Computed values

Task: estimate the r2SCAN+rVV10 result for MgGa2SnAs4 (I-42m).
Answer: m*_DOS (electrons) 0.067 m0, conduction band effective density of states N_c at room temperature 4.4e+17 cm^-3, ΔE to next CB 0.83 eV, effective mass of a hole (m*_h) 0.44 m0, hole DOS mass m_dh 1.2 m0 and effective density of states for holes at room temperature 3.2e+19 cm^-3

Task: estimate the r2SCAN+U result for monoclinic CsU(PO4)2 (C2/m).
Answer: m*_DOS (electrons) 6.8 m0, conduction band effective density of states N_c at room temperature 4.4e+20 cm^-3, gap to the next-higher conduction band in the same spin channel 0.07 eV, opposite-spin CB edge relative to the overall CB minimum 0.21 eV, hole DOS mass m_dh 28 m0 and effective density of states for holes at room temperature 3.7e+21 cm^-3

Task: estimate the r²SCAN result for Fr2NaAcF6 (Fm-3m).
Answer: m*_DOS (electrons) 0.40 m0, conduction band effective density of states N_c at room temperature 6.3e+18 cm^-3, ΔE to next CB 1.66 eV, effective mass of a hole (m*_h) 13 m0, hole DOS mass m_dh 34 m0 and effective density of states for holes at room temperature 5e+21 cm^-3

Q: What does r2SCAN+rVV10 give for tetragonal Hg3BeTe4 (I-42m)?
A: The m*_DOS (electrons) is 0.047 m0, the conduction band effective density of states N_c at room temperature is 2.6e+17 cm^-3, the ΔE to next CB is 1.16 eV, the effective mass of a hole (m*_h) is 0.43 m0, the hole DOS mass m_dh is 0.84 m0 and the effective density of states for holes at room temperature is 1.9e+19 cm^-3.

Q: What does r2SCAN+U give for Ba2AcUO6 (P21/c)?
A: The m*_DOS (electrons) is 1.8 m0, the conduction band effective density of states N_c at room temperature is 6.1e+19 cm^-3, the gap to the next-higher conduction band in the same spin channel is 0.00 eV, the opposite-spin CB edge relative to the overall CB minimum is 0.21 eV, the hole DOS mass m_dh is 28 m0 and the effective density of states for holes at room temperature is 3.8e+21 cm^-3.

Q: What does r²SCAN give for monoclinic Na4Sn3S8 (C2/c)?
A: The m*_DOS (electrons) is 0.37 m0, the conduction band effective density of states N_c at room temperature is 5.7e+18 cm^-3, the ΔE to next CB is 0.24 eV, the effective mass of a hole (m*_h) is 6.2 m0, the hole DOS mass m_dh is 8.2 m0 and the effective density of states for holes at room temperature is 5.9e+20 cm^-3.

Q: What does r2SCAN+U give for monoclinic Ce2SCl4 (C2/c)?
A: The m*_DOS (electrons) is 20 m0, the conduction band effective density of states N_c at room temperature is 2.2e+21 cm^-3, the gap to the next-higher conduction band in the same spin channel is 0.00 eV, the opposite-spin CB edge relative to the overall CB minimum is 0.73 eV, the hole DOS mass m_dh is 17 m0 and the effective density of states for holes at room temperature is 1.8e+21 cm^-3.

Task: estimate the r2SCAN+rVV10 result for triclinic C17H13FO4S (P-1).
Answer: m*_DOS (electrons) 5.0 m0, conduction band effective density of states N_c at room temperature 2.8e+20 cm^-3, ΔE to next CB 0.17 eV, effective mass of a hole (m*_h) 7.3 m0, hole DOS mass m_dh 5.6 m0 and effective density of states for holes at room temperature 3.3e+20 cm^-3

Q: What does r2SCAN+rVV10 give for CaGa2I8 (C2/m)?
A: The m*_DOS (electrons) is 0.76 m0, the conduction band effective density of states N_c at room temperature is 1.7e+19 cm^-3, the ΔE to next CB is 0.49 eV, the effective mass of a hole (m*_h) is 2.6 m0, the hole DOS mass m_dh is 6.3 m0 and the effective density of states for holes at room temperature is 4e+20 cm^-3.

Task: estimate the r2SCAN+rVV10 result for C14H13NO3S (P-1).
Answer: m*_DOS (electrons) 6.4 m0, conduction band effective density of states N_c at room temperature 4e+20 cm^-3, ΔE to next CB 0.38 eV, effective mass of a hole (m*_h) 25 m0, hole DOS mass m_dh 11 m0 and effective density of states for holes at room temperature 9.8e+20 cm^-3

Q: What does r²SCAN give for cadmium thiogallate (CdGa2S4)?
A: The m*_DOS (electrons) is 0.24 m0, the conduction band effective density of states N_c at room temperature is 3e+18 cm^-3, the ΔE to next CB is 1.16 eV, the effective mass of a hole (m*_h) is 1.3 m0, the hole DOS mass m_dh is 5.0 m0 and the effective density of states for holes at room temperature is 2.8e+20 cm^-3.
Experimentally, CdGa2S4 (I-4) has a hole mass of 0.59 m_e (single crystal, 10 K, analysis of measured exciton spectra).

Task: estimate the r2SCAN+rVV10 result for orthorhombic Ba2As (Cmc21).
Answer: m*_DOS (electrons) 1.0 m0, conduction band effective density of states N_c at room temperature 2.7e+19 cm^-3, gap to the next-higher conduction band in the same spin channel 0.36 eV, effective mass of a hole (m*_h) 2.1 m0, hole DOS mass m_dh 3.4 m0 and effective density of states for holes at room temperature 1.6e+20 cm^-3

Task: estimate the r²SCAN result for tetragonal YbBi2O4I (P4/mmm).
Answer: m*_DOS (electrons) 13 m0, conduction band effective density of states N_c at room temperature 1.2e+21 cm^-3, gap to the next-higher conduction band in the same spin channel 1.31 eV, effective mass of a hole (m*_h) 0.75 m0, hole DOS mass m_dh 3.3 m0 and effective density of states for holes at room temperature 1.5e+20 cm^-3

Task: estimate the r2SCAN+U result for NaCu2UBr8 (P-1).
Answer: m*_DOS (electrons) 5.8 m0, conduction band effective density of states N_c at room temperature 3.5e+20 cm^-3, gap to the next-higher conduction band in the same spin channel 1.05 eV, effective mass of a hole (m*_h) 4.1 m0, hole DOS mass m_dh 4.6 m0 and effective density of states for holes at room temperature 2.5e+20 cm^-3

Q: What does r2SCAN+rVV10 give for cubic LiAg3HfTe4 (P-43m)?
A: The m*_DOS (electrons) is 3.0 m0, the conduction band effective density of states N_c at room temperature is 1.3e+20 cm^-3, the ΔE to next CB is 0.20 eV, the effective mass of a hole (m*_h) is 0.61 m0, the hole DOS mass m_dh is 1.3 m0 and the effective density of states for holes at room temperature is 3.9e+19 cm^-3.

Q: What does r²SCAN give for NaSnClF2 (P21/m)?
A: The m*_DOS (electrons) is 1.6 m0, the conduction band effective density of states N_c at room temperature is 5.1e+19 cm^-3, the ΔE to next CB is 0.40 eV, the effective mass of a hole (m*_h) is 1.8 m0, the hole DOS mass m_dh is 3.3 m0 and the effective density of states for holes at room temperature is 1.5e+20 cm^-3.

Task: estimate the r2SCAN+rVV10 result for tetragonal Ca3MgTe4 (P4/mmm).
Answer: m*_DOS (electrons) 0.72 m0, conduction band effective density of states N_c at room temperature 1.5e+19 cm^-3, ΔE to next CB 0.07 eV, effective mass of a hole (m*_h) 0.63 m0, hole DOS mass m_dh 0.97 m0 and effective density of states for holes at room temperature 2.4e+19 cm^-3

Q: What does r²SCAN give for monoclinic SrGaOsO5 (C2/c)?
A: The m*_DOS (electrons) is 5.4 m0, the conduction band effective density of states N_c at room temperature is 3.1e+20 cm^-3, the gap to the next-higher conduction band in the same spin channel is 0.00 eV, the effective mass of a hole (m*_h) is 2.4 m0, the hole DOS mass m_dh is 8.0 m0 and the effective density of states for holes at room temperature is 5.7e+20 cm^-3.

Task: estimate the r2SCAN+U+rVV10 result for triclinic CoTcO4Cl (P-1).
Answer: m*_DOS (electrons) 6.5 m0, conduction band effective density of states N_c at room temperature 4.2e+20 cm^-3, gap to the next-higher conduction band in the same spin channel 0.01 eV, opposite-spin CB edge relative to the overall CB minimum 0.09 eV, effective mass of a hole (m*_h) 3.5 m0 and hole DOS mass m_dh 5.6 m0

Q: What does r2SCAN+rVV10 give for monoclinic Rb2AgSbS4 (P21/c)?
A: The m*_DOS (electrons) is 0.46 m0, the conduction band effective density of states N_c at room temperature is 7.9e+18 cm^-3, the ΔE to next CB is 0.19 eV, the effective mass of a hole (m*_h) is 2.9 m0, the hole DOS mass m_dh is 3.5 m0 and the effective density of states for holes at room temperature is 1.6e+20 cm^-3.

Task: estimate the r2SCAN+rVV10 result for C11H13FO4 (C2).
Answer: m*_DOS (electrons) 8.9 m0, conduction band effective density of states N_c at room temperature 6.7e+20 cm^-3, ΔE to next CB 0.08 eV, effective mass of a hole (m*_h) 8.2 m0, hole DOS mass m_dh 11 m0 and effective density of states for holes at room temperature 9.2e+20 cm^-3

Task: estimate the r2SCAN+rVV10 result for triclinic C11H12N4O8Zn2 (P-1).
Answer: m*_DOS (electrons) 12 m0, conduction band effective density of states N_c at room temperature 1e+21 cm^-3, ΔE to next CB 0.55 eV, effective mass of a hole (m*_h) 7.1 m0, hole DOS mass m_dh 8.2 m0 and effective density of states for holes at room temperature 5.9e+20 cm^-3

Q: What does r²SCAN give for tetragonal KH4Cl5 (I41/a)?
A: The m*_DOS (electrons) is 0.51 m0, the conduction band effective density of states N_c at room temperature is 9e+18 cm^-3, the ΔE to next CB is 1.12 eV, the effective mass of a hole (m*_h) is 6.2 m0, the hole DOS mass m_dh is 11 m0 and the effective density of states for holes at room temperature is 8.8e+20 cm^-3.

Q: What does r2SCAN+U give for monoclinic Na2LiMn(CO3)(PO4) (P21/m)?
A: The m*_DOS (electrons) is 0.59 m0, the conduction band effective density of states N_c at room temperature is 1.1e+19 cm^-3, the gap to the next-higher conduction band in the same spin channel is 0.94 eV, the effective mass of a hole (m*_h) is 50 m0, the hole DOS mass m_dh is 17 m0 and the effective density of states for holes at room temperature is 1.8e+21 cm^-3.